Computed values

With MACE-MPA-0 (machine-learned potential), we obtain for the Ba-Sr-Ca-Hg compound BaSr₂Ca₃Hg₄ (Pm) an E_form of -0.44 eV/atom.

With mBJ, we obtain for ZrTiO4 (Pmn21) a calculated energy band gap of 3.05 eV. Measurements on ZrTiO4 (alloy, Pbcn) find a band gap of 3.65 eV (diffuse reflectance at room temperature).

Calculations on an Al₄P₂AsSb(112̄0) slab (R3m) (10.1 Å film) with revPBE (remark: doubtful: it includes the strain energy of another functional's geometry) yield an E_surf of 0.58 J m⁻².

Calculations on the (010) surface of Cd3Zn2S5 (Cm) (8.1 Å film) with PBEsol yield an IP of 6.11 eV.

With PBEsol, we obtain for a (110)-oriented film of lanthanum selenide (LaSe) (about 8 Å thick, with Lu for the outermost La) an average nearest-neighbor distance of 2.840 Å, a vertical distance between the top and bottom atoms of 6.343 Å and a distance from a substituent to the closest unsubstituted atom of the slab of 2.679 Å.

Calculations on V substituting for Ti in SrTiO3 (Cm) (under +0.75% of biaxial strain in the (11-20) plane, 25% V) with PBE yield a M_tot per cell of 1 μ_B.

Calculations on a (110) slab of gallium antimonide (GaSb) (6.5 Å film) with PBEsol+D3(BJ) yield an IP of 4.55 eV. As measured, it has an ionisation energy of 4.91 eV ((110) face).

With PBE, we obtain for a neutral antimony vacancy defect (next to 1 Al and 3 Ga) in indium gallium aluminum antimonide (In₂GaAl₂Sb₅) (Cm) (30-atom cell, from the pure elements) (remark: doubtful) a defect formation energy of 2.76 eV.

With PBE, we obtain for a neutral Te interstitial in Mg3CdTe4 (P-43m) (32-atom cell) a maximum host-atom displacement Δr_max of 1.447 Å.

With HSE06@PBE, we obtain for zinc sulfide (ZnS) (Cmc2₁) a calculated energy band gap of 3.46 eV. In experiments on ZnS (sphalerite, F-43m), the band gap is 3.6 eV (at Γ).

Calculations on ScIn₃Ga₂Al₂O₁₂ (R3) with MACE-MPA-0+D3(BJ) (machine-learned potential) yield an E_form of -2.44 eV/atom.

Calculations on WMoS2Te2 (P3m1) with rev-vdW-DF2 yield a lattice parameter a of 3.349 Å and a unit cell dimension c of 13.28 Å.

With PBEsol, we obtain for the Ru-Pt compound RuPt (Pmn2₁) an E_form of 0.04 eV/atom.

Calculations on β-GaSe (P6₃/mmc) with r²SCAN+D3(BJ) yield a reciprocal of the direction-averaged inverse hole effective mass of 0.315 m0. Experimentally, it has a hole mass of 0.8 m_e (hexagonal, in the basal plane).

Calculations on zincblende BP with PBE yield a V/N of 11.7 A^3/atom. In experiments on it, the volume is 11.77 Å³/atom (diffraction).

With rVV10, we obtain for a (100) slab of hafnium silicide (HfSi₂) (Fddd) (6.3 Å film) an average DOS within approximately ±0.2 eV of the Fermi level of 0.571 states/eV per atom.

With PBEsol, we obtain for ordered Ga₀.₂Al₀.₈As (I4̄) a bulk modulus of 72 GPa.

With PBEsol, we obtain for the (11-20) surface of CdZnSeTe (P3m1) (6.4 Å film) an average nearest-neighbor distance of 2.517 Å, a geometric slab thickness excluding atomic radii of 4.973 Å and a closest atom–atom distance of 2.394 Å.

Calculations on rutile RhO₂ with RPBE yield an E_form of -0.70 eV/atom. Experiment gives it a formation enthalpy of -244.9 kJ/mol (powder, 298.15 K, solid-state EMF cell).

With MACE-MPA-0 (machine-learned potential), we obtain for the neutral oxygen self-interstitial in magnesium cadmium zinc oxide (MgCd₃Zn₂O₆) (P3m1) (36-atom cell, from the pure elements) a defect formation energy of 0.85 eV.

Calculations on the (001) surface of Co3Se4 (C2/m) (5.3 Å film) with MACE-MPA-0 (machine-learned potential) yield an E_surf of 0.55 J m⁻².

Calculations on indium incorporated on the zinc sublattice (site 1 of 3) in ordered Mg₀.₂₅Zn₀.₇₅O (P3m1) (16.7% In) with PBE yield a calculated energy gap between occupied and unoccupied states of 0.000 eV.

With PBE+D3(BJ), we obtain for a (010) slab of cadmium mercury zinc selenide (CdHg₄ZnSe₆) (Cm) (12.8 Å film) a calculated energy band gap of 0.79 eV.

With r2SCAN, we obtain for a (110) film of HfCd (about 9 Å thick ({100} on the underlying cubic axes)) a workfunction of 3.81 eV.